Calculated properties

Formula; Symmetry; System; experiment; Functional; Result
iridarsenite (IrAs2); -; -; volume = 17.34 Å³/atom (diffraction); DFT-HSE06; volume 17.4 Å³/atom
Ru2Gd; No. 194; -; -; PET-OMat (a learned potential that was trained on PBE), at its own relaxed structure and not DFT's; volume 18.1 Å³/atom
Fe3Al; Fm-3m; -; -; r2SCAN+D3; volume 11.9 Å³/atom
NiPS3; No. 12; on the r2SCAN+rVV10 structure; band gap = 1.6 eV (monoclinic, approximate); CAM-B3LYP; calculated direct gap Eg^dir 5.88 eV
InAs; -; -; a = 6.04 Å (cubic); revPBE; a-axis length 6.235 angstrom
alpha-Ti; No. 194; -; longitudinal speed of sound = 6.263 km/s, transverse speed of sound = 3182 m/s (293 K), Debye temperature = 430 K (approximate value); BLYP; "speed of sound for longitudinal waves 6.02 km/s; shear wave velocity 3.08 km/s; Debye temperature 393 K"
CsTa3O12Se2; No. 164; -; volume = 15.47 Å³/atom (293 K, diffraction); DFT-r2SCAN; volume 15.8 Å³/atom
C14 Cr2Ti; -; -; -; r2SCAN+D4; E_form 0.10 eV per atom
CrAs; Pnma; -; -; SCAN; incompressibility 107 GPa
KBH4; P42/nmc; -; volume = 12.01 Å³/atom (diffraction); revPBE+D3; volume 11.9 Å³/atom
Bi2Ge3O9; P63/m; -; -; SCAN; incompressibility 52 GPa
Tl3AsSe3; No. 160; -; band gap = 1.3 eV; HSE06+D3; calculated bandgap energy 0.79 eV